First-principles data

When SnIn₃ (space group I4/mmm) is calculated with GGA-PBEsol, the volume per atom is 25.8 Å^3/atom.

When MoMg₃N₄ (space group C2/m) is calculated with r²SCAN+D3(BJ), the volume per atom is 12.0 Å^3/atom.

When TaSiGe₂ (space group P4̄m2) is calculated with vdW-DF, the volume per atom is 25.4 Å^3/atom.

When CuZnS₂ (space group P4̄m2) is calculated with PET-OMAD-S (machine-learned potential), the volume per atom is 18.0 Å^3/atom.

We ran r²SCAN on GaAlMgSe₂Te₂ (space group C2) and found that its volume per atom is 29.2 Å^3/atom.

When CdAg₂SiSeTe₃ (space group Cm) is calculated with GGA-PBEsol, the volume per atom is 29.0 Å^3/atom.

We ran r²SCAN on GaScO₃ (space group P6₃cm) and found that its volume per atom is 11.0 Å^3/atom.

When Au₃SrBa (space group Amm2) is calculated with PET-OMAD-S (machine-learned potential), the volume per atom is 27.9 Å^3/atom.

We ran rVV10 on MgI2 (space group P3m1) and found that its volume per atom is 34.7 Å^3/atom. Experimentally, MgI2 (P-3m1) has a volume of 34.18 Å³/atom (150 K, diffraction).

We ran r²SCAN on Zn₃Hg₂SeTe₄ (space group Cm) and found that its volume per atom is 30.1 Å^3/atom.

We ran rVV10 on Ta₂Hf₂Se₂Te₅S (space group Cm) (remark: doubtful: the cells may differ in a second way, such as a distortion that only some of them made, so their differences needn't come from the stated change) and found that its volume per atom is 27.4 Å^3/atom.

When Al₃AgNi₂ (space group P3m1) is calculated with r²SCAN, the volume per atom is 13.8 Å^3/atom.